DFT results

Compound; Space group; Case; Method; Remark; Result; experimental value
ordered SnS₀.₇₅Se₀.₅Te₀.₇₅; Cm; antimony at the tin position (Sb_Sn) (next to 3 S, 2 Se and 1 Te), 1 in 8; PBEsol; -; density of electronic states g(E) within roughly 0.4 eV on either side of the Fermi level 0.326 states/eV per atom; -
LaPd₄AlIn; I4̄m2; -; PBEsol; -; average volume per atom 17.8 Å^3/atom; -
FeSi; Pm-3m; Sn substituting for Fe, 1 in 16; PBEsol; -; "density of electronic states g(E) within roughly 0.4 eV on either side of the Fermi level 0.649 states/eV per atom; spin polarization P close to the Fermi level 12.18 %; net magnetic moment of the simulation cell (spin only) 1.214 Bohr magnetons; largest local magnetic moment (spin contribution) 0.305 Bohr magnetons"; -
HfZr₂Ag(110) surface; P4/mmm; 4.4 Å film; HSE06; -; WF 3.97 eV; -
Zr3S2Se3Te; Cm; -; rVV10; -; wavenumber of the lowest-lying optical phonon at the Brillouin zone centre (negative if imaginary) 51.38 cm-1; -
K₃H₂F; P3̄m1; -; SevenNet-0 (machine-learned potential); -; bulk modulus 24 GPa; -
HfTa₂Nb₂C₅; C2/m; neutral carbon vacancy (V_C) (next to 1 Hf, 3 Nb and 2 Ta), 30-atom cell, from the pure elements; PET-OMat-S (machine-learned potential); -; formation energy 0.26 eV; -
NiAs-type BaO; P63/mmc; (11-20) surface, 11.2 Å film; r2SCAN+rVV10; -; VBM depth below vacuum 2.10 eV; BaO (Fm-3m): ionisation energy = 5 eV (photoemission threshold)
CoPtNiSi₆; P3m1; neutral nickel vacancy (V_Ni), 36-atom cell, from the pure elements; HSE06; doubtful: it includes the strain energy of another functional's geometry; formation energy 3.12 eV; -
Si₂Ge; P4₃2₁2; -; GFN1-xTB (tight binding); -; average volume per atom 21.0 Å^3/atom; -
Ga₇AlN₅As₃; P1; -; r2SCAN; -; "cell length a 3.460 Å; unit cell dimension b 6.001 Å; unit-cell parameter c 12.06 Å"; -
Fe₂Pt₄Ni₃; C2/m; -; PBEsol; -; "density of electronic states g(E) within roughly 0.4 eV on either side of the Fermi level 1.081 states/eV per atom; spin polarization P close to the Fermi level -31.32 %; largest local magnetic moment (spin contribution) 2.972 Bohr magnetons"; -
Zr₂GaC(112̄0) surface; R3m; 8.2 Å film; HISS; -; WF 2.71 eV; -
Pd₄Fe₃Pt₅Co₄Ni₄; I4mm; -; PBEsol; -; "volumetric mass density 13.36 g/cm3; average nearest-neighbor distance ⟨dNN⟩ 2.568 Å; cell length a 3.714 Å; unit-cell parameter c 36.73 Å; average bond length from Fe to its 8 closest atoms 2.557 Å; average bond length from Pt to its 8 closest atoms 2.582 Å"; -
TaW₂Al; Immm; -; PBEsol; -; average volume per atom 15.8 Å^3/atom; -
Fe2Ni5; R-3m; -; PBEsol; -; "cell length a 2.459 Å; unit-cell parameter c 42.42 Å"; -
Sc4BBrCl4; C2/m; (010) surface, 3.6 Å film; HSEsol; -; calculated direct band gap 0.964 eV; -
Mg2Sc3Cu; P4/mmm; (110) surface, 9.2 Å film; WC; -; density of electronic states g(E) within roughly 0.2 eV on either side of the Fermi level 1.246 states/eV per atom; -
BaCoF6; R-3m; (11-20) surface, 3.6 Å film; HSE06; -; surface energy γ 0.24 J/m²; -
Co₆PtNi₂Al₃; C2/m; -; PBEsol; -; "density of electronic states g(E) within roughly 0.4 eV on either side of the Fermi level 1.122 states/eV per atom; spin polarization P close to the Fermi level -52.87 %; largest local magnetic moment (spin contribution) 1.275 Bohr magnetons"; -
TaMoIr₄Co₂; Pm; -; MACE-MPA-0 (machine-learned potential); -; ΔE_mix vs. Ama2 TaIr₂Co and Ama2 MoIr₂Co 6.595 meV/atom; -
K3N; P63/mcm; S substituting for N, 1 in 6; vdW-DF2; -; ΔE_sub -4.44 eV; -
Cr₂AlC (chromium aluminum carbide); R3m; titanium at the chromium position (Ti_Cr) (site 2 of 2), 1 in 14; r2SCAN; -; ΔE_sub -1.40 eV; -
ZnBF₅; C2/c; bismuth at the zinc position (Bi_Zn), 1 in 4; PBEsol; doubtful: two programs disagree under PBEsol; largest local magnetic moment (spin contribution) 0.221 Bohr magnetons; -
Hf₃Ge₂(101) surface; P4/mbm; 8.1 Å film; r2SCAN; -; WF 3.88 eV; -
Sr₂SnO₄ (strontium orthostannate); P4₂/ncm; germanium at the tin position (Ge_Sn), 1 in 4; HSE06; -; "calculated widest gap in the density of states around EF 4.599 eV; calculated E_gap (HOMO-LUMO) 4.599 eV"; undoped Sr2SnO4 (Cmce): optical gap = 4.6 eV (roughly, at an unstated temperature, by optical absorption)
CaPdAs₂(001) surface; Cmcm; 4.6 Å film; MS-B86bl; doubtful: it includes the strain energy of another functional's geometry; surface energy γ 0.51 J/m²; -
La₃RhAl₃Sn₂; P31m; germanium at the tin position (Ge_Sn), 1 in 6; HSE06; doubtful: it includes the strain energy of another functional's geometry; ΔE_sub -0.19 eV; -
KNaCdSnS4; I-4; -; r2SCAN; -; average volume per atom 26.8 Å^3/atom; -
RbAg2PS2Se2; C2; Pb substituting for Ag, 1 in 8; LDA; doubtful: it includes the strain energy of another functional's geometry; ΔE_sub 0.65 eV; -
CoGaSn; Ima2; -; PET-OMat-S (machine-learned potential); -; E_f -0.11 eV per atom; -
Ba₃PdPt₂Mn₃Ga₃; Cm; -; HSE12s; -; "density of electronic states g(E) within roughly 0.4 eV on either side of the Fermi level 0.422 states/eV per atom; spin polarization P close to the Fermi level 6.37 %; largest local magnetic moment (spin contribution) 4.479 Bohr magnetons"; -